We ran MS2 on zinc-blende boron nitride and found that its aggregate shear modulus is 409 GPa, its tensile modulus (isotropic) is 913 GPa, its aggregate Poisson's ratio is 0.117, its C11 is 832 GPa, its C12 is 180 GPa and its C13 is 180 GPa. When it is measured, the shear modulus is 405 GPa (cubic, polycrystal, 298 K, binderless sintered, grain size 2-12 um), the Young's modulus is 890 GPa (cubic), the Poisson's ratio is 0.12 (cubic), the C11 is 820 GPa (cubic, 298 K) and the C12 is 190 GPa (cubic (c-BN)).
We ran PBE0 on cubanite (CuFe₂S₃) (Pnma, no. 62) and found that its local spin moment on Fe is 3.56 Bohr magnetons. Experimentally, it has an ordered moment of 3.2 μB (orthorhombic cubanite, single crystal, for Fe, neutron diffraction).
We ran r2SCAN+D3 on barium gadolinium niobate double perovskite (I4/m, no. 87) and found that its cell length a is 5.972 Å and its cell length c is 8.541 Å. In the lab, it shows a = 5.996, c = 8.515 Å (powder, 295 K, combined synchrotron X-ray and neutron Rietveld refinement).
We ran vdW-DF3-opt2 on B2 TiCo and found that its C33 is 246 GPa, its C44 is 63.1 GPa and its C66 is 63.1 GPa. As measured, TiCo (Pm-3m) has a C44 of 68 GPa (rectangular parallelepiped resonance).
We ran MS2 on Th₂Se₅ (Pbcn, no. 60) and found that its formation energy from the elements is -1.62 eV/atom.
When monoclinic gallium oxide is calculated with revPBE+D3, the static dielectric constant is 12.0. When it is measured, the static permittivity is 10 (approximate).
When CaWO₄ (calcium tungstate) (I4₁/a, no. 88) is calculated with PBE+U (remark: without LO-TO splitting), the highest-frequency Γ mode without LO–TO splitting is 890 cm⁻¹. In the lab, it shows a highest zone-centre phonon of 912 cm⁻¹ (scheelite, quoted from earlier observation).
When Be₄B (tetraberyllium boride) (P4/nmm, no. 129) is calculated with AM05, the cell length a is 3.336 Å and the cell length c is 7.002 Å. In experiments on Be4B (P4/nmm), a = 3.365, c = 7.05 Å (tetragonal).